compound & symmetry & system & experimental value & theory & result \\
\hline
C15 TaV$_2$ & Fd$\bar{3}$m & same cell size and shape as HfV$_2$ & - & DFT-r2SCAN & D(E) averaged from about 0.2 eV below to about 0.2 eV above E$_F$ 1.442 states/eV per atom \\
orthorhombic BaCdNi$_4$O$_8$ & Imm2 & - & - & DFT-r2SCAN & maximum atom-resolved spin moment 1.730 μB \\
Ta3WC2N2 & Cm & +1.2% biaxial strain in the (100) plane & - & DFT-PBE & largest C–ligand distance in the first coordination shell 2.279 Å; ε$_{zz}$ (z normal to the (100) plane) -0.373 % \\
orthorhombic CdCoMnO$_4$ & Pmmn & - & - & PBE+U & net magnetization 0.86 Bohr magnetons per atom \\
cobalt blue (CoAl$_2$O$_4$) & - & +2.4% biaxial strain parallel to (001) & CoAl2O4 (Fd-3m): band gap = 3.9 eV (powder, nanostructure, diffuse reflectance) & DFT-PBE & theoretical band-gap energy 1.27 eV \\
orthorhombic Ca$_2$CrSbO$_5$ & Ima2 & - & - & DFT-r2SCAN & net magnetization 0.00 Bohr magnetons per atom \\
CdHgZn2Se4 & P3m1 & +2% biaxial strain in the (11-20) plane, other dimensions held & - & Stillinger-Weber (force field) & elastic strain energy 8.299 meV per atom; mean in-plane normal stress in the tension-positive convention 2.575 GPa \\
MgPb3Cd2O6 & P4mm & at 3 GPa & - & rev-vdW-DF2 & unit-cell parameter a 4.073 Å; c 11.43 Å; mass per unit volume 8.466 g/cm3; mean nearest-neighbour distance 2.210 Å; mean distance d$_{avg}$ of the 4 nearest atoms from the Pb site 2.358 Å \\
cubic strontium hydride fluoride & F$\bar{4}$3m & +1.5% biaxial strain parallel to (001) & - & DFT-PBEsol & volume 16.3 Å^3/atom \\
diamond-cubic germanium & - & - & volume = 22.64 Å³/atom (298 K, diffraction) & DFT (LDA) & volume 22.6 Å^3/atom \\
MnP-type nickel monosilicide & - & - & - & DFT-r2SCAN & D(E) averaged from about 0.2 eV below to about 0.2 eV above E$_F$ 0.242 states/eV per atom \\
orthorhombic TaWMo$_2$ & Cmm2 & - & - & MACE-MPA-0 (machine-learned potential) & VRH shear modulus G 117.3 GPa; aggregate Young's modulus Y (VRH) 313.7 GPa; Poisson's ratio ν$_H$ in the Hill approximation 0.337; longitudinal acoustic velocity (polycrystalline average) 5.822 km s⁻¹; isotropic aggregate V$_S$ 2.887 km s⁻¹; elastic Debye temperature θ$_D$ 379.6 K \\